Calculated properties

According to SCAN, SrPbZrTiO6 (Pmm2) (+1.5% uniaxial strain along [001]) has a calculated energy gap of 2.82 eV.
According to PBEsol, tetragonal ZrNbCN (P4/mmm) has an atomic volume of 11.5 Å3/atom.
At the PBEsol level, rhombohedral Zn2STe (R3m) shows a calculated Eg^dir of 0.270 eV.
According to r²SCAN, cubic Cs2LiInF6 (Fm-3m) has a calculated energy gap of 6.09 eV.
According to MACE-MPA-0 (machine-learned potential), indium(III) antimonide (same cell size and shape as GaSb) has a K0 of 91 GPa. When unstrained InSb (zincblende, F-43m) is measured, the bulk modulus is 47.4 GPa.
According to r²SCAN, orthorhombic Ti3VSi4 (Pmmm) has a mean density of states in a window of roughly ±0.2 eV centred on EF of 0.586 states/eV per atom.
According to r²SCAN, monoclinic CsSrGa4H4 (P2/m) (remark: doubtful: it includes the strain energy of another functional's geometry) has a ΔHf of -0.32 eV/atom.
According to PBEsol, MoNiSi (F-43m) has a single-crystal elastic constant C12 of 169.2 GPa, a single-crystal elastic constant C44 of 46.28 GPa, a largest single-site spin moment (m_max) of 0.723 μ_B, a νH of 0.394, a polycrystalline longitudinal elastic wave velocity vl of 6.026 km s⁻¹ and a transverse sound velocity vt of the polycrystalline aggregate of 2.523 km s⁻¹.
According to PBEsol, TaGe2 (P6222) (-4.5% biaxial strain in the (10-10) plane) has a mean density of states in a window of roughly ±0.2 eV centred on EF of 0.330 states/eV per atom.
At the PET-OMat-S (machine-learned potential) level, rhombohedral Co3NiSi8 (R-3m) shows an atomic volume of 12.9 Å3/atom.
According to PBE+D4, orthorhombic MgCdZn2O4 (Amm2) (uniaxially strained by -0.75% along [010]) has an electron effective mass m* of 0.17 mₑ.
At the PBEsol level, orthorhombic TaVO5 (Cmmm) shows an atomic volume of 17.1 Å3/atom. Measurements on TaVO5 (Pnma) find a volume of 16.19 Å³/atom (diffraction).
At the r2SCAN+rVV10 level, trigonal InGaN2 (P3m1) shows a calculated Eg^dir of 0.657 eV. When In0.5Ga0.5N (alloy, wurtzite, P63mc) is measured, the band gap is 1.75 eV (film, 295 K, optical absorption).
According to PBE+U, orthorhombic PZT 50/50 (Pmm2) has an electron effective mass m* of 0.34 mₑ.
At the GFN1-xTB (tight binding) level, trigonal In2GaAlN4 (P3m1) (P3m1 configuration, 30% heteroatomic pairs) shows a total energy with respect to the P3m1 configuration with 40% unlike-atom pairs of 10.47 meV/atom.
At the PBE+D3 level, anti-CdCl2-type caesium oxide (R-3m) (under 1 GPa pressure) shows an atomic volume of 32.4 Å3/atom. In the lab, Cs2O (R-3m) at ambient pressure shows a volume of 33.10 Å³/atom (diffraction).
According to PBE, tetragonal TaRu2Al (P4/mmm) (shear strain of +1.8% between the [100] and [001] directions) has a lowest optical phonon frequency at Γ (imaginary shown as negative) of 133.3 cm^-1.
According to WC, rock-salt lithium chloride has a calculated Eg^dir of 6.252 eV. As measured, it has a band gap of 9.4 eV.
According to PBE0@PBE, trigonal Ga4AlBN6 (P3m1) has a calculated energy gap of 4.50 eV.
According to PBEsol, rhombohedral Ge7Si3 (R3m) has a hole conductivity effective mass (directional harmonic mean) of 0.070 mₑ.
At the PBEsol level, Fe4WTeO12 (Cmmm) (on the lattice of Fe4TeSeO12) shows a mean density of states in a window of roughly ±0.4 eV centred on EF of 0.471 states/eV per atom, a degree of spin polarisation around EF of -56.30 % and a largest single-site spin moment (m_max) of 0.925 μ_B.
At the rVV10 level, AlBN2 (Pmm2) (at 6 GPa) shows a calculated energy gap of 2.72 eV.
At the MACE-MPA-0 (machine-learned potential) level, orthorhombic H2Cd2SiO5 (Imm2) (remark: without LO-TO splitting) shows a highest optical phonon frequency at Γ of 3633 cm^-1.
At the PBE level, MgGeN2 (P3m1) shows a G_VRH of 70.11 GPa, an E_VRH of 177.8 GPa, a single-crystal elastic constant C11 of 233.9 GPa, a single-crystal elastic constant C12 of 88.57 GPa, a single-crystal elastic constant C13 of 59.31 GPa and a single-crystal elastic constant C33 of 267.6 GPa.